Computed values

| crystal | space group | functional | calculated band-gap energy [eV] | experiment |
|---|---|---|---|---|
| 1T-HfSe2 | P-3m1 | HSE06 | 0.90 | band gap 1.1 eV |